Computed values

compound; symmetry; case; theory; remark; result; experimental value
orthorhombic Nb7MoN8; Pmm2, #25; +0.8% biaxial strain parallel to (010); DFT-PBE; -; "lattice constant a 2.995 Å; lattice constant b 11.08 Å; lattice constant c 5.186 Å; density 8.280 g/cm³; mean distance to the nearest neighbour 2.207 Å; shortest distance from N to its first shell of neighbours 2.190 Å"; -
Pb2ZrRuO6; Fm-3m; at 8 GPa; DFT-r2SCAN; -; "lattice constant a 7.990 Å; density 9.150 g/cm³; mean distance to the nearest neighbour 2.132 Å; shortest distance from Pb to another atom 2.825 Å"; -
AlB2-type HfB2; -; -; DFT-PBEsol; -; "lattice constant a 3.126 Å; lattice constant c 3.450 Å; density 11.38 g/cm³; mean distance to the nearest neighbour 2.035 Å; shortest distance from B to its first shell of neighbours 1.805 Å; longest distance from B to its first shell of neighbours 1.805 Å"; a = 3.142, c = 3.476 Å, density 11.19 g/cm³ (hexagonal, theoretical density)
3R-InSe; -; -; PBE+D3(BJ); -; "lattice constant a 4.038 Å; lattice constant c 24.92 Å; density 5.487 g/cm³; mean distance to the nearest neighbour 2.662 Å"; a = 4, c = 24.946 Å (γ-3R, single crystal), density 5.53 g/cm³ (rhombohedral)
monoclinic ordered NiGe0.25Si0.75; Pm, #6; +3% biaxial strain parallel to (001); DFT-PBE; -; "lattice constant a 5.414 Å; lattice constant b 3.466 Å; lattice constant c 5.533 Å; density 6.264 g/cm³; mean distance to the nearest neighbour 2.324 Å; shortest distance from Ni to its first shell of neighbours 2.300 Å"; -
body-centered cubic K; -; -; DFT-PBEsol; doubtful; "lattice constant a 5.210 Å; mean distance to the nearest neighbour 4.512 Å; shortest distance from K to another atom 4.512 Å"; a = 5.344 Å
Sr3Hf2ZrO9; P4/mmm; +1.5% biaxial strain in the (001) plane; DFT-r2SCAN; -; "lattice constant a 4.182 Å; lattice constant c 12.29 Å; density 6.608 g/cm³; mean distance to the nearest neighbour 2.237 Å; shortest distance from Hf to its first shell of neighbours 2.036 Å; longest distance from Hf to its first shell of neighbours 2.091 Å"; -
monoclinic CsTlMnO2; C2/m, #12; -; PBE+U; -; "lattice constant a 15.22 Å; lattice constant b 3.641 Å; lattice constant c 10.00 Å; β of the conventional cell 119.2 °"; -
VNb2TaO8; P2/m; +1% uniaxial strain along [100]; DFT-PBE; -; "lattice constant a 4.891 Å; lattice constant b 2.954 Å; lattice constant c 9.657 Å; density 6.495 g/cm³; mean distance to the nearest neighbour 1.979 Å; shortest distance from V to its first shell of neighbours 1.980 Å"; -
rhombohedral Sr2N; R-3m, #166; -; DFT-PBEsol; -; "lattice constant a 3.798 Å; lattice constant c 20.66 Å; density 3.652 g/cm³; mean distance to the nearest neighbour 2.582 Å; shortest distance from N to its first shell of neighbours 2.582 Å; longest distance from N to its first shell of neighbours 2.582 Å"; a = 3.857, c = 20.696 Å (anti-CdCl2 type, neutron powder diffraction), density 3.547 g/cm³ (X-ray)
Ba4FeVO8; Cmmm; -; PBE+U; -; "lattice constant a 5.704 Å; lattice constant b 13.30 Å; lattice constant c 5.711 Å"; -
rhombohedral Eu4Fe3C6; R-3m, #166; -; PBE+U; -; "lattice constant a 5.319 Å; lattice constant c 22.98 Å"; -
O3-type NaCrO2; -; -; DFT-PBEsol; not the ground state; "lattice constant a 2.986 Å; lattice constant c 15.78 Å; density 4.375 g/cm³; mean distance to the nearest neighbour 2.093 Å; shortest distance from Cr to its first shell of neighbours 2.007 Å; longest distance from Cr to its first shell of neighbours 2.007 Å"; a = 2.975, c = 15.968 Å
monoclinic PdTeSe; P2_1/c, #14; uniaxial strain ε = -0.8% along [001]; DFT-PBE; -; "lattice constant a 6.796 Å; lattice constant b 6.358 Å; lattice constant c 6.445 Å; density 7.467 g/cm³; mean distance to the nearest neighbour 2.587 Å; shortest distance from Te to its first shell of neighbours 2.669 Å"; -
Mn2PtGa; Pmmm; -; DFT-PBEsol; -; "lattice constant a 2.748 Å; lattice constant b 3.755 Å; lattice constant c 5.250 Å; density 11.49 g/cm³; mean distance to the nearest neighbour 2.620 Å; shortest distance from Mn to its first shell of neighbours 2.615 Å"; -
Ba3Ti2SnO9; Amm2; -; DFT-PBE; -; "lattice constant a 4.081 Å; lattice constant b 17.29 Å; lattice constant c 5.768 Å; density 6.286 g/cm³; mean distance to the nearest neighbour 2.151 Å; shortest distance from Ti to its first shell of neighbours 1.930 Å"; -
Ga4N2PAs; I-42m; +2% biaxial strain in the (110) plane; DFT-r2SCAN; -; "lattice constant a 5.075 Å; lattice constant c 10.23 Å; density 5.206 g/cm³; mean distance to the nearest neighbour 2.138 Å; shortest distance from N to its first shell of neighbours 2.060 Å; longest distance from N to its first shell of neighbours 2.096 Å"; -
monoclinic CdGaS2Cl; P2/m, #10; -; DFT-PBE; -; "lattice constant a 4.423 Å; lattice constant b 3.532 Å; lattice constant c 7.820 Å; density 3.887 g/cm³; mean distance to the nearest neighbour 2.497 Å; β of the conventional cell 99.90 °"; -
trigonal Sn2PtSe6; P-3m1, #164; uniaxial strain ε = +2.4% along [11-20]; PBE+D3(BJ); -; "lattice constant a 3.825 Å; lattice constant c 16.45 Å; density 7.117 g/cm³; mean distance to the nearest neighbour 2.656 Å; shortest distance from Sn to its first shell of neighbours 2.717 Å; longest distance from Sn to its first shell of neighbours 2.744 Å"; -
La4N3F3; P2/m; -1.5% biaxial strain in the (001) plane; DFT-PBE; -; "lattice constant a 6.394 Å; lattice constant b 3.867 Å; lattice constant c 7.233 Å; density 6.082 g/cm³; mean distance to the nearest neighbour 2.442 Å; shortest distance from La to its first shell of neighbours 2.281 Å"; -
cubic EuAu2Sn; Fm-3m, #225; -; DFT-PBEsol; -; "lattice constant a 7.030 Å; density 12.71 g/cm³; mean distance to the nearest neighbour 3.044 Å; shortest distance from Eu to its first shell of neighbours 3.044 Å; longest distance from Eu to its first shell of neighbours 3.044 Å"; -
Pd3Cu3Ge2; R-3m; at 4 GPa; DFT-r2SCAN; -; "lattice constant a 4.182 Å; lattice constant c 21.12 Å; density 10.20 g/cm³; mean distance to the nearest neighbour 2.539 Å; mean distance from the Ge site to its 14 nearest neighbours 2.761 Å"; -
tetragonal Ni3BSi; I4/mcm, #140; -; DFT-PBE; -; "lattice constant a 5.224 Å; lattice constant c 7.829 Å"; -
hexagonal TaN; P6_3/mmc, #194; -1.5% biaxial strain parallel to (11-20); DFT-r2SCAN; -; "lattice constant a 2.926 Å; lattice constant c 5.560 Å; density 15.51 g/cm³; mean distance to the nearest neighbour 2.184 Å; shortest distance from N to its first shell of neighbours 2.184 Å; longest distance from N to its first shell of neighbours 2.202 Å"; "unstrained TaN (P63/mmc): a = 3.048, c = 4.918 Å (diffraction); unstrained TaN (ε, hexagonal, P-62m): density 13800 kg/m³"